At the LDA level, VTa₃O₁₀ (Pm) (remark: doubtful) shows a b of 3.743 Å and an avg. NN distance r_NN of 1.867 Å. At the LDA level, Fe3C (Pnma) (remark: doubtful) shows a b of 6.574 Å. As measured, Fe3C (Pnma) has a = 5.084, b = 6.738, c = 4.514 Å (60 K, diffraction, on the paper's own axes). At the PBEsol level, InCuF₄ (C2/m) (remark: doubtful) shows a b of 7.323 Å. At the PBEsol level, Li6S2HBr (C2) (remark: doubtful) shows a b of 5.843 Å. At the r2SCAN level, Zr2Si2SO7 (Cm) (remark: doubtful) shows a b of 6.609 Å. According to PBE+D3(BJ), InPS₂Te₂ (C2) (-2% biaxial strain in the (001) plane) (remark: doubtful) has a b of 9.333 Å. According to PBE, PtCoRuSi₆ (Imm2) (remark: doubtful) has a b of 5.925 Å and a c of 11.52 Å. At the PBE level, CuCd₂MgO₄ (Amm2) (remark: doubtful) shows a b of 7.167 Å and a c of 8.592 Å. At the PBEsol level, cuprous aluminum tetrachloride (Cmmm) (at 6 GPa) shows a b of 8.164 Å, a c of 3.441 Å, a ρ of 3.593 g/cm^3, an avg. NN distance r_NN of 2.289 Å and an average nearest-neighbor distance at the 6-coordinate Al site of 2.304 Å. According to PBEsol, BST50 (Pmm2) has a b of 7.860 Å. At the PBE level, a two-dimensional crystal of iodine (remark: doubtful) shows a b of 4.745 Å. According to PBEsol, NaFeO2 (C2/m) (remark: doubtful) has a b of 2.952 Å and an avg. NN distance r_NN of 2.090 Å.